First-principles data

PBE gives In3Sb2As (No. 119) a volume of 34.1 Å³/atom.

PBE gives ordered Al0.5In0.5N (No. 6) (Pm atomic arrangement with 56% mixed pairs) (remark: doubtful: it includes the strain energy of another functional's geometry) a formation energy of -0.27 eV/atom.

PET-OMat-S (machine-learned potential) predicts that HfMoN2 (P-6m2) has a volume of 10.9 Å³/atom.

PBE0@PBE predicts that ordered Ge0.5Si0.5O2 (No. 109) (uniaxial strain ∥ [001]: +2.25%) has a calculated band gap of 5.49 eV.

PBEsol predicts that Zn4MnS5 (No. 156) ((11-20) in-plane biaxial strain of -2.4%) (remark: doubtful: the gap is so narrow that the bands may be inverted) has a mean electron effective mass of 2.45 m_e.

PET-OMat-S (machine-learned potential) gives Ni3PSn2Cl (No. 160) a lowest optical phonon at the zone centre (negative if imaginary) of 83.93 cm⁻¹.

PET-OMAD-S+D3(BJ) (machine-learned potential) predicts that ordered W0.5Mo0.5S0.75Se1.25 (No. 156) has a volume of 17.8 Å³/atom.

PBEsol predicts that In6P4SbAs (Pm) has a volume of 27.3 Å³/atom.

SCAN predicts that cubic NbBaO3 (applied [110]–[001] shear of +4.5%) has a density of states within about 0.2 eV of the Fermi level of 0.262 states/eV per atom, an energy relative to the unstrained cell of 7.087 meV/atom and a shear stress of 3.631 GPa.

CHGNet 0.3.0 (machine-learned potential) gives CdAs2 (I4122) (+1% biaxial strain in the (001) plane) a lowest optical phonon at the zone centre (negative if imaginary) of 37.73 cm⁻¹.

PET-OMAD-S (machine-learned potential) gives Al2GaAs3 (No. 156) ((11-20) in-plane biaxial strain of +1%) an energy relative to the unstrained cell of 1.916 meV/atom and a mean in-plane stress, positive in tension of 1.340 GPa.

PBEsol+D3(BJ) gives InPS4 (No. 82) (remark: doubtful) a mean electron effective mass of 0.43 m_e.

HSE06 gives VCa2N3 (No. 15) (biaxially strained by +2.25% in the (001) plane, cell otherwise fixed) a calculated smallest direct gap of 2.829 eV.

PET-OMat-S (machine-learned potential) gives PtRuTiSi2 (No. 119) a lowest optical phonon at the zone centre (negative if imaginary) of 68.45 cm⁻¹.

PET-OMat-S (machine-learned potential) gives MgGeN2 (No. 156) a volume of 12.3 Å³/atom.

r2SCAN gives In2Ga3B3N8 (Pm) a hole mass (harmonic mean over directions) of 0.644 m_e.

LDA gives half-Heusler MnPdSb (F-43m) (no spin) (remark: doubtful) a density of states within about 0.4 eV of the Fermi level of 2.304 states/eV per atom.

CHGNet 0.3.0 (machine-learned potential) gives HfTiGe2Si2 (F222) (+0.8% biaxial strain in the (010) plane) a volume of 16.6 Å³/atom.

r2SCAN predicts that ZnMg5Se6 (No. 65) has a calculated band gap of 1.14 eV.

LDA (VWN) predicts that Ir5B4 (No. 194) has a density of states within about 0.4 eV of the Fermi level of 0.398 states/eV per atom.

r2SCAN gives α-cristobalite SiO2 (No. 92) a calculated band gap of 6.13 eV. Measurements on SiO2 (phase not stated) find a band gap of 8.95 eV.

PBEsol predicts that CLYC (YLiCs2Cl6) has a volume of 27.8 Å³/atom. When it is measured, the volume is 28.82 Å³/atom (diffraction).

EAM (force field) gives PbAu2 (No. 227) ((001) in-plane biaxial strain of +0.8%) a volume of 21.2 Å³/atom. Experimentally, unstrained PbAu2 (Fd-3m) has a volume of 20.75 Å³/atom (diffraction).

rev-vdW-DF2 gives Ge2SbGaTe5 (No. 156) ((0001) in-plane biaxial strain of -0.75%) a volume of 28.2 Å³/atom.